First-principles data

Formula	Symmetry	Theory	Volume per atom [Å³/atom]	experiment
Sc3Si	Pm-3m, #221	PBE	20.1	-
K3Co2F7	I4/mmm	r²SCAN+U	14.6	-
CaGa2Te4	I-4, #82	r²SCAN+rVV10	32.8	-
Nd2O3	P-3m1, #164	r²SCAN+rVV10	15.3	Nd2O3 (P321): volume 15.35 Å³/atom (diffraction)